Calculated properties

At the Meep, on r2SCAN level, Tc4Al11 (P-1, No. 2) shows an extinction ratio of the wire-grid polariser at a wavelength of 365 nm of 48.3 dB and a wire-grid polarizer transmittance at 365 nm of 60 %.
At the r2SCAN+rVV10 level, a (001)-oriented surface of TlEr3Te2 (Immm, No. 71) shows a surface energy per unit area of 0.91 J m-2.
According to r2SCANh, Ag2CdSiSe4 (I-42m) has a mean atomic volume of 25.6 A^3/atom.
At the G0W0@r2SCAN level, Mg3SeS2 (Immm, No. 71) shows a calculated target G0W0 bandgap for the scissors-shifted spectrum of 4.24 eV and a calculated E_g^G₀W₀ of 4.24 eV.
According to r2SCAN+rVV10, Nd2HgO4 (C2/m, No. 12) has a bulk modulus of 113 GPa.
At the r2SCAN meta-GGA level, the (221) surface of Nb4ZnSi (P4/mcc) shows a surface energy per unit area of 2.51 J m-2.
At the HSE06 hybrid DFT level, Ga3BN4 (Cm) shows a calculated minimum direct band gap of 3.64 eV.
According to optB86b-vdW, HgAs2 (P6_3/mmc, No. 194) has a net magnetic moment μ of 0.00 Bohr magnetons per atom.
According to derived from displacements and Berry phases for the dielectric response (r2SCAN+U), Bi2CoMnO6 (C2/c) has an average frequency ω_avg of the polar lattice vibrations of 97 cm⁻¹.
At the r2SCAN meta-GGA level, Ag2GeTe2Se (Imm2, No. 44) shows a ρ_calc of 5.87 g/cc, an E_compound − E_competing phases of 45 meV atom⁻¹, a cohesive energy of the solid of 2.89 eV atom⁻¹ and a DOS(E_F) of 0.21 per eV per atom.
According to r2SCAN meta-GGA, K2AuGa (R3m, No. 160) has a lowest plasma energy E_p over electric-field directions of 3.26 eV, an intermediate principal plasma energy normalized to the largest of 1, an α_sol (flat surface) of 33 %, a daylight transmittance at a film thickness of 10 nm of 53 %, a localized surface plasmon resonance quality factor −ε_1/ε_2 at 633 nm of 0.34 and a reflectivity R(λ = 633 nm) of 54 %.
At the r2SCAN meta-GGA level, ScGa2 (Cmmm, No. 65) shows a mean atomic volume of 17.7 A^3/atom. Experiment gives ScGa2 (Imma) a volume of 18.06 Å³/atom (diffraction).
At the r2SCAN+rVV10 level, Hf2Ge (P6_3/mmc, No. 194) shows a mean atomic volume of 18.6 A^3/atom.
According to Boltzmann equation in r2SCAN+U, with Ca's mass set to 300, Ca2V3O8 (C2/m, No. 12) (temperature: 300, mass of: Ca, mass: 300.0) (remark: without scattering by spins) has a κ_l,avg (300 K, BTE, r2SCAN+U, mass of one element modified) of 4.41 W/mK, a phonon thermal conductivity κ_ph in the best heat-conducting direction at 300 K with the mass of one atomic species altered (Boltzmann transport, r2SCAN with a Hubbard U correction) of 4.97 W/mK, a r2SCAN+U BTE phonon thermal conductivity κ_ph in the direction of poorest heat conduction at 300 K, with one element's atomic mass changed of 3.93 W/mK, a lattice thermal conductivity anisotropy ratio κ_max/κ_min at 300 K (BTE, r2SCAN+U, one element's mass changed) of 1.27, a mean lattice thermal conductivity κ_l at 300 K with all elements monoisotopic and one assigned a different mass (Boltzmann transport, r2SCAN with a Hubbard U) of 4.48 W/mK and a κ_lat(300 K) along the a axis from the BTE with r2SCAN+U force constants and mass substitution on one element of 4.48 W/mK.
At the r2SCAN+U level, CuTaO3 (C2/m, No. 12) shows a ρ_calc of 7.06 g/cc and an E_compound − E_competing phases of 29 meV atom⁻¹.
At the r2SCAN meta-GGA level, the (021) surface of Nb3C (Pmmn) shows an E_vac − E_F of 3.95 eV.